tetragonal Rb$_2$HfCl$_4$Br$_2$ (I4/mmm) / r2SCAN0 / theoretical bandgap 5.91 eV
Al2ZnSnN4 (Pm), on the lattice of Sc2ZnSnN4 / LDA / theoretical minimum direct band gap 0.619 eV
MgCdHg3S5 (R3m), -4.5% biaxial strain in the (10-10) plane, other dimensions held / PBEsol (remark: without LO-TO splitting) / ω$_{max}$(Γ) 399 1/cm
Pt10CuNi (Imm2) / r2SCAN / DOS near E$_F$ (about ±0.4 eV) 1.248 states/eV per atom / degree of spin polarisation around E$_F$ -21.24 % / maximum spin magnetic moment on a single atom 1.139 Bohr magnetons
orthorhombic TaPt$_2$ (Immm), at 6 GPa / HSE06 / volume per atom 15.4 Å³/atom; vs measured: TaPt2 (Cmcm) at ambient pressure: volume 15.90 Å³/atom (diffraction)
tetragonal CaMn$_2$Si$_2$N (I4/mmm) / MACE-MPA-0 (machine-learned potential) (remark: not the ground state) / incompressibility 138 GPa
rhombohedral LuZnAsO (R$\bar{3}$m) / PBEsol / harmonic average of the effective mass of holes over crystal directions 0.288 m₀ / G$_{VRH}$ 54.89 GPa / VRH-averaged elastic modulus E 139.8 GPa / C$_{11}$ 179.9 GPa / C$_{12}$ 72.27 GPa
Sc2O2BrI (P4mm) / PET-OMat-S+D3(BJ) (machine-learned potential) / G$_{VRH}$ 19.67 GPa / VRH-averaged elastic modulus E 52.41 GPa / C$_{11}$ 165.2 GPa / C$_{12}$ 38.49 GPa / C$_{13}$ 17.91 GPa / C$_{33}$ 56.76 GPa
MgAgTe2 (Amm2) / WC / DOS near E$_F$ (about ±0.2 eV) 0.409 states/eV per atom / Fermi velocity averaged over the Fermi surface 4.772 10⁵ m/s
orthorhombic Zr$_4$CN (Cmmm), biaxially strained by -1% in the (010) plane / PET-OMAD-S (machine-learned potential) / frequency of the lowest Γ-point optical mode (negative values denote imaginary frequencies) -97.31 1/cm
orthorhombic AgHS (Aem2), biaxially strained by +0.75% in the (100) plane / PET-OMat-S+D3(BJ) (machine-learned potential) (remark: without LO-TO splitting) / ω$_{max}$(Γ) 2375 1/cm
BaPd2P4 (I4/mmm) / LDA / DOS near E$_F$ (about ±0.2 eV) 0.288 states/eV per atom